{"compound": "ScNi6AsP3", "space_group": "P-6m2, No. 187", "system": "+1.2% strain applied along the [0001] axis", "method": "PBE", "volume [Å³ per atom]": 13}
{"compound": "Li6SiMoO8", "space_group": "Pm", "method": "PBE", "volume [Å³ per atom]": 11}
{"compound": "LiMg2Ag", "space_group": "Fm-3m, No. 225", "method": "r2SCAN+D3(BJ)", "volume [Å³ per atom]": 18}
{"compound": "SnSi5C6", "space_group": "C2, No. 5", "system": "under 15 GPa pressure", "method": "PBEsol", "volume [Å³ per atom]": 10}
{"compound": "potassium chloride", "method": "PET-MAD-S 1.6 (machine-learned potential)", "volume [Å³ per atom]": 31, "experiment": "volume 31.08 Å³/atom (298 K, diffraction)"}
{"compound": "Nb2AsP", "space_group": "Imm2", "system": "+1% uniaxial strain along [001]", "method": "PBE", "volume [Å³ per atom]": 17}
{"compound": "In2AlAs3", "space_group": "P3m1, No. 156", "system": "-3% strain applied along the [1-100] axis", "method": "PBEsol", "volume [Å³ per atom]": 26}
{"compound": "Mg2CdCaSe4", "space_group": "Cm, No. 8", "system": "under biaxial strain of +2% in the (001) plane", "method": "r2SCAN", "volume [Å³ per atom]": 29}
{"compound": "Ca2OsH6", "space_group": "Fm-3m, No. 225", "method": "PBE", "volume [Å³ per atom]": 11}
{"compound": "AlBN2", "space_group": "Pmm2, No. 25", "system": "under 1 GPa pressure", "method": "rev-vdW-DF2", "volume [Å³ per atom]": 11}
{"compound": "Tl3AsS3", "space_group": "R3m, No. 160", "method": "PET-OMAD-S (machine-learned potential)", "volume [Å³ per atom]": 26, "experiment": "volume 26.41 Å³/atom (diffraction)"}
{"compound": "Hf2CN", "space_group": "R-3m, No. 166", "system": "under biaxial strain of +3% in the (11-20) plane", "method": "r2SCAN", "volume [Å³ per atom]": 13}
{"compound": "Re3Mn3In2C2", "space_group": "Pmmm, No. 47", "method": "r2SCAN", "remark": "not the ground state; doubtful", "volume [Å³ per atom]": 14}
{"compound": "K4Cd2CS2", "space_group": "P4/mmm, No. 123", "system": "under 2 GPa pressure", "method": "PBE", "volume [Å³ per atom]": 26}
{"compound": "Au2CdSnS4", "space_group": "I-42m, No. 121", "method": "PBEsol", "volume [Å³ per atom]": 24}
{"compound": "Mo2Ru3", "space_group": "P-3m1, No. 164", "method": "SevenNet-0 (machine-learned potential)", "volume [Å³ per atom]": 15}
{"compound": "AgInSnO4", "space_group": "Pmc21, No. 26", "method": "PBEsol", "volume [Å³ per atom]": 13}
{"compound": "Y2OTe2", "space_group": "P-6m2", "system": "-1% uniaxial strain along [0001]", "method": "SevenNet-0+D3(BJ) (machine-learned potential)", "volume [Å³ per atom]": 27}
{"compound": "lutetium tantalate", "space_group": "P2/c, No. 13", "method": "MACE-MPA-0 (machine-learned potential)", "remark": "doubtful: this method may have relaxed the cell to another structure than the given one", "volume [Å³ per atom]": 13, "experiment": "volume 11.92 Å³/atom (diffraction)"}
{"compound": "SnZr2WS8", "space_group": "P3m1", "method": "optB88-vdW", "volume [Å³ per atom]": 22}
{"compound": "hcp aluminum", "space_group": "P63/mmc, No. 194", "method": "PBE", "volume [Å³ per atom]": 17, "experiment": "Al (Fm-3m): volume 16.41 Å³/atom (diffraction)"}
{"compound": "tellurium", "space_group": "C2/m, No. 12", "method": "PBE+D3", "volume [Å³ per atom]": 32, "experiment": "Te (P3121): volume 33.99 Å³/atom (diffraction)"}
{"compound": "LaPb2TaO6", "space_group": "C2/m, No. 12", "system": "under biaxial strain of +2.4% in the (001) plane", "method": "r2SCAN", "volume [Å³ per atom]": 16}
{"compound": "Zr3N", "space_group": "R-3c", "method": "PBE", "volume [Å³ per atom]": 18}